First-principles data

Sc2HfC2 in No. 71 was studied in PBEsol, where its bulk modulus K equals 140 GPa. Within HSEsol, MgRuPtAl in No. 216 is found to have a density of states within about 0.2 eV of the Fermi energy of 0.237 states/eV per atom and a ⟨v_F⟩ of 10.28 10⁵ m/s. Within r²SCAN, Y3NbRu4 in No. 123 is found to have a room-temperature resistivity of 6.8 μΩ cm. Within r²SCAN+D3(BJ), tetragonal scheelite BiVO4 (under uniaxial strain of -1% in the [001] direction) is found to have a volume of 12.5 A^3/atom. In experiments on unstrained BiVO4 (Pbcn), the volume is 13.51 Å³/atom (diffraction). ordered Na2S0.5Se0.5 in No. 166 was studied in HSE06, where its theoretical minimum direct energy gap equals 3.142 eV. Within HSE06, ScAlSn in No. 63 is found to have a bulk modulus K of 76 GPa. Within SevenNet-l3i5 (machine-learned potential), LuCoH6 in No. 166 (remark: without LO-TO splitting) is found to have an ω_max(Γ) of 2051 cm^-1. Mn3MoRu2 in No. 123 was studied in PBEsol (remark: doubtful), where its magnetization M equals 1.19 μB/atom. body-centered cubic V (under uniaxial strain of +0.75% in the [111] direction) was studied in HSE06, where its theoretical E_gap equals 0.00 eV. Measurements on unstrained V (Im-3m) find a band gap of 0 eV (a metal, no gap). Mg6SiAl in No. 123 was studied in r²SCAN, where its ρ_ph(300 K) in the ab plane equals 8.768 μΩ cm, its phonon-limited resistivity along the c axis at 300 K equals 10.96 μΩ cm, its dimensionless electron–phonon coupling λ_el-ph equals 0.411 and its mean free path l_e of conduction electrons at 300 K equals 12.21 nm. MgSc2N in P63/mmc was studied in r²SCAN, where its density of states within about 0.2 eV of the Fermi energy equals 0.945 states/eV per atom. Within MS-PBEl, NbB4 in No. 71 is found to have a density of states within about 0.2 eV of the Fermi energy of 0.285 states/eV per atom.